Computed values

MACE-MPA-0 (machine-learned potential) gives Cu2AlGaO4 (space group P-3m1) an elastic constant C44 of 35.18 GPa, a Poisson's ratio (Hill average) of 0.314, a longitudinal speed of sound in a polycrystal of 6.563 km/s, a transverse speed of sound in a polycrystal of 3.418 km/s and an elastic Debye temperature of 514.1 K. PET-OMat-S (machine-learned potential) predicts that the bismuth ruthenium oxide BiRuO₃ (space group R3c, rhombohedral) has an elastic constant C44 of 71.78 GPa, a Poisson's ratio (Hill average) of 0.333, a longitudinal speed of sound in a polycrystal of 4.744 km/s, a transverse speed of sound in a polycrystal of 2.372 km/s and an elastic Debye temperature of 342.6 K. PET-OMat-S (machine-learned potential) predicts that TiMg₄SiO₈ (space group P3m1, trigonal) has an elastic constant C44 of 56.39 GPa, a Poisson's ratio (Hill average) of 0.296, a longitudinal speed of sound in a polycrystal of 7.357 km/s, a transverse speed of sound in a polycrystal of 3.962 km/s and an elastic Debye temperature of 587.7 K. PBE+D3 predicts that Al₂NP (space group R3m, rhombohedral) has an elastic constant C44 of 54.76 GPa. PBEsol gives Hg2SSe (space group P-4m2) (remark: doubtful) an elastic constant C44 of 20.25 GPa, a Poisson's ratio (Hill average) of 0.390, a longitudinal speed of sound in a polycrystal of 3.062 km/s, a transverse speed of sound in a polycrystal of 1.301 km/s and an elastic Debye temperature of 145.4 K. MACE-MPA-0 (machine-learned potential) gives TiSiC2 (space group P3m1) an elastic constant C44 of 52.74 GPa, a Poisson's ratio (Hill average) of 0.313, a longitudinal speed of sound in a polycrystal of 8.776 km/s, a transverse speed of sound in a polycrystal of 4.578 km/s and an elastic Debye temperature of 667.9 K. PET-OMat-S (machine-learned potential) gives TiVCN (space group P3m1) an elastic constant C44 of 115.2 GPa, a Poisson's ratio (Hill average) of 0.250, a longitudinal speed of sound in a polycrystal of 9.535 km/s, a transverse speed of sound in a polycrystal of 5.508 km/s and an elastic Debye temperature of 858.6 K. MACE-MPA-0 (machine-learned potential) predicts that ZrTiH4 (space group C2/m) (remark: doubtful) has an elastic constant C44 of 46.31 GPa, a Poisson's ratio (Hill average) of 0.346, a longitudinal speed of sound in a polycrystal of 6.637 km/s, a transverse speed of sound in a polycrystal of 3.224 km/s and an elastic Debye temperature of 531.7 K. Experimentally, TiN (Fm-3m) has a C44 of 163 GPa (cubic), a Poisson's ratio of 0.25, a longitudinal speed of sound of 9.4 km/s (Brillouin scattering), a transverse speed of sound of 5.72 km/s (Brillouin scattering) and a Debye temperature of 636 K (rock-salt (B1)). LDA predicts that rock-salt TiN (space group Fm-3m) has an elastic constant C44 of 177.7 GPa, a Poisson's ratio (Hill average) of 0.232, a longitudinal speed of sound in a polycrystal of 10.42 km/s, a transverse speed of sound in a polycrystal of 6.160 km/s and an elastic Debye temperature of 971.6 K. SevenNet-l3i5 (machine-learned potential) predicts that Ru₃MnB₂C₂ (space group P-6m2, hexagonal) has an elastic constant C44 of 36.04 GPa. SevenNet-l3i5 (machine-learned potential) predicts that MnFePt₆ intermetallic (space group P4/mmm, tetragonal) has an elastic constant C44 of 109.2 GPa. Measurements on InN (P63mc) find a Vickers hardness of 11.2 GPa and a Debye temperature of 660 K (calorimetric, fit over narrow temperature range, heat capacity Debye fit). Measurements on InN (P63mc) find a C44 of 55 GPa (film, grazing-incidence inelastic x-ray scattering). PBE predicts that the indium nitride InN (remark: doubtful) has an elastic constant C44 of 46.21 GPa, a Poisson's ratio (Hill average) of 0.315, a Vickers hardness (empirical estimate) of 7.896 GPa, a longitudinal speed of sound in a polycrystal of 5.379 km/s, a transverse speed of sound in a polycrystal of 2.794 km/s and an elastic Debye temperature of 369.7 K. GFN1-xTB (tight binding) predicts that ordered Si₀.₅Ge₀.₅ (space group P3m1, trigonal) has an elastic constant C44 of 29.04 GPa, a Poisson's ratio (Hill average) of 0.286, a Vickers hardness (empirical estimate) of 5.685 GPa, a longitudinal speed of sound in a polycrystal of 5.906 km/s, a transverse speed of sound in a polycrystal of 3.230 km/s and an elastic Debye temperature of 376.1 K. Experiment gives W (Im-3m) a C44 of 157 GPa (single crystal, 298 K), a Poisson's ratio of 0.28 (wire), a longitudinal speed of sound of 5174 m/s, or 5.174 km/s (bcc, 298 K), a transverse speed of sound of 2.89 km/s (ultrasonic) and a Debye temperature of 405 K. r2SCAN predicts that W has an elastic constant C44 of 147.6 GPa, a Poisson's ratio (Hill average) of 0.292, a longitudinal speed of sound in a polycrystal of 5.296 km/s, a transverse speed of sound in a polycrystal of 2.868 km/s and an elastic Debye temperature of 380.4 K. Measurements on Rh (Fm-3m) find a C44 of 184.1 GPa (single crystal, 300 K), a Poisson's ratio of 0.26 (fcc, 293 K), a longitudinal speed of sound of 6 km/s, a transverse speed of sound of 3465 m/s (polycrystal, 293 K) and a Debye temperature of 480 K (compiled low-temperature limit). PBE gives Rh (space group Fm-3m) an elastic constant C44 of 188.1 GPa, a Poisson's ratio (Hill average) of 0.250, a longitudinal speed of sound in a polycrystal of 6.204 km/s, a transverse speed of sound in a polycrystal of 3.583 km/s and an elastic Debye temperature of 490.5 K. EAM (force field) predicts that ZrAuPb₂ intermetallic (space group P4/nmm, tetragonal) (remark: doubtful: it relaxed to a cell whose proportions differ from the given one's by over 8%) has an elastic constant C44 of 15.02 GPa. PBEsol predicts that Pb2SnS3 (space group P-3m1) (remark: doubtful) has an elastic constant C44 of 51.60 GPa, a Poisson's ratio (Hill average) of 0.266, a longitudinal speed of sound in a polycrystal of 3.870 km/s, a transverse speed of sound in a polycrystal of 2.187 km/s and an elastic Debye temperature of 247.5 K. When Al (Fm-3m) is measured, the C44 is 28.5 GPa (cubic, single crystal, 298 K). r2SCAN+rVV10 gives Al (initialized in the I4/mmm phase) an elastic constant C44 of 51.50 GPa and an energy relative to the fcc structure of -5.16 meV/atom. PBE gives Pb₄SSe₂Te (space group P3m1, trigonal) an elastic constant C44 of 9.12 GPa. SevenNet-0 (machine-learned potential) predicts that TaTiCSi (space group R3m, rhombohedral) has an elastic constant C44 of 83.47 GPa, a Poisson's ratio (Hill average) of 0.330, a longitudinal speed of sound in a polycrystal of 5.788 km/s, a transverse speed of sound in a polycrystal of 2.916 km/s and an elastic Debye temperature of 409.6 K. SevenNet-0 (machine-learned potential) predicts that the zirconium tungsten carbide ZrWC₂ (space group P-6m2, hexagonal) has an elastic constant C44 of 79.97 GPa, a Poisson's ratio (Hill average) of 0.337, a longitudinal speed of sound in a polycrystal of 6.075 km/s, a transverse speed of sound in a polycrystal of 3.016 km/s and an elastic Debye temperature of 441.4 K. PET-OMat-S (machine-learned potential) predicts that the potassium ruthenium molybdenum oxide K₂RuMoO₆ (space group P4/mmm, tetragonal) has an elastic constant C44 of 88.13 GPa, a Poisson's ratio (Hill average) of 0.239, a longitudinal speed of sound in a polycrystal of 7.616 km/s, a transverse speed of sound in a polycrystal of 4.460 km/s and an elastic Debye temperature of 638.8 K. MACE-MPA-0 (machine-learned potential) gives Sn₆S₅Se (space group P-3m1, trigonal) an elastic constant C44 of 33.24 GPa, a Poisson's ratio (Hill average) of 0.336, a longitudinal speed of sound in a polycrystal of 4.010 km/s, a transverse speed of sound in a polycrystal of 1.993 km/s and an elastic Debye temperature of 226.1 K. SevenNet-l3i5 (machine-learned potential) predicts that CeHgSn intermetallic (space group P6₃mc, hexagonal) has an elastic constant C44 of 22.14 GPa, a Poisson's ratio (Hill average) of 0.370, a longitudinal speed of sound in a polycrystal of 2.800 km/s, a transverse speed of sound in a polycrystal of 1.270 km/s and an elastic Debye temperature of 140.6 K. In experiments on Mo (Im-3m), the C44 is 110 GPa (single crystal, 293 K, ultrasonic), the Poisson's ratio is 0.293 (bcc), the longitudinal speed of sound is 6250 m/s (bcc), the transverse speed of sound is 3510 m/s and the Debye temperature is 380 K (approximate value). PBEsol predicts that Mo has an elastic constant C44 of 106.3 GPa, a Poisson's ratio (Hill average) of 0.305, a longitudinal speed of sound in a polycrystal of 6.559 km/s, a transverse speed of sound in a polycrystal of 3.472 km/s and an elastic Debye temperature of 465.3 K. MACE-MPA-0 (machine-learned potential) predicts that TiNbRu2 (space group P4/mmm) has an elastic constant C44 of 63.34 GPa, a Poisson's ratio (Hill average) of 0.392, a longitudinal speed of sound in a polycrystal of 5.379 km/s, a transverse speed of sound in a polycrystal of 2.271 km/s and an elastic Debye temperature of 307.9 K. rigid-ion Morse (force field) gives Zr₂Ba₂Ge₃O₁₂ (space group R-3, rhombohedral) an elastic constant C44 of 65.02 GPa, a Poisson's ratio (Hill average) of 0.339, a longitudinal speed of sound in a polycrystal of 6.115 km/s, a transverse speed of sound in a polycrystal of 3.020 km/s and an elastic Debye temperature of 434.4 K. BLYP predicts that ordered CdSe₀.₅Te₀.₅ (space group P3m1, trigonal) has an elastic constant C44 of 11.17 GPa, a Poisson's ratio (Hill average) of 0.341, a longitudinal speed of sound in a polycrystal of 3.199 km/s, a transverse speed of sound in a polycrystal of 1.571 km/s and an elastic Debye temperature of 160.4 K. PBEsol gives InCd₃ intermetallic (space group Pm-3m, cubic) an elastic constant C44 of 1.53 GPa and a Poisson's ratio (Hill average) of 0.447. GFN1-xTB (tight binding) predicts that Al₄NPAs₂ (space group P-42m, tetragonal) has an elastic constant C44 of 32.22 GPa. PET-OMat-S+D3(BJ) (machine-learned potential) predicts that the scandium indium gallium nitride Sc₃InGa₂N₆ (space group P3m1, trigonal) has an elastic constant C44 of 87.35 GPa, a Poisson's ratio (Hill average) of 0.283, a longitudinal speed of sound in a polycrystal of 7.467 km/s, a transverse speed of sound in a polycrystal of 4.104 km/s and an elastic Debye temperature of 614.0 K. GFN1-xTB (tight binding) gives CuAu-ordered Ga₀.₅In₀.₅P (space group P-4m2, tetragonal) an elastic constant C44 of 42.40 GPa, a Poisson's ratio (Hill average) of 0.299, a Vickers hardness (empirical estimate) of 5.035 GPa, a longitudinal speed of sound in a polycrystal of 5.233 km/s, a transverse speed of sound in a polycrystal of 2.800 km/s and an elastic Debye temperature of 322.5 K.